Crystal	Space group	observed	Method	Remark	Result
Na2CdGe2S6	Cc	-	DFT (r2SCAN)	-	cell parameter a 7.328 Å; unit cell dimension b 12.686 Å; c 11.653 Å
cubic rubidium hexabromostannate(IV)	-	-	r2SCAN+rVV10, corrected for spin-orbit coupling	-	calculated bandgap 1.46 eV
gupeiite (triiron silicide)	-	-	DFT-PBE	-	bulk modulus B 220 GPa
Cs2AgF4	Cmce	-	revTPSS	-	heat of formation -2.05 eV/atom
NaCl-type potassium hydride	-	a = 5.71 Å (powder, 300 K)	BLYP	-	cell parameter a 5.749 Å
lanthanum oxysulphate	C2/c	Debye temperature 360 K (powder, calorimetric, common value for Y, La and Eu compounds, +/-50 K, heat-pulse calorimetry)	vdW-DF3-opt2	-	longitudinal sound speed 5.53 km/s; transverse speed of sound 2.78 km/s; T_D 387 K
MgS	F-43m	MgS (Fm-3m): volume 17.61 Å³/atom (diffraction)	r2SCAN0	-	V/N 22.5 Å³/atom
Cr5B3	I4/mcm	-	rVV10	-	net magnetization 0.00 μB/atom
stibnite (antimony(III) sulfide)	-	-	DFT-PBEsol	without LO-TO splitting	highest-frequency Γ mode without LO–TO splitting 324 cm⁻¹
BaDy2CuO5	Pnma	a = 12.206, b = 5.673, c = 7.136 Å (diffraction, on the paper's own axes)	r2SCAN+D4	-	cell parameter a 12.119 Å; unit cell dimension b 5.643 Å; c 7.116 Å
orthorhombic calcium dichloride	Pnnm	band gap 10.5 eV (single crystal, XPS and quantum yield)	LAK	-	calculated bandgap 6.15 eV
NaCl-type strontia	-	volume 17.01 Å³/atom (diffraction)	revPBE+D3	-	V/N 17.1 Å³/atom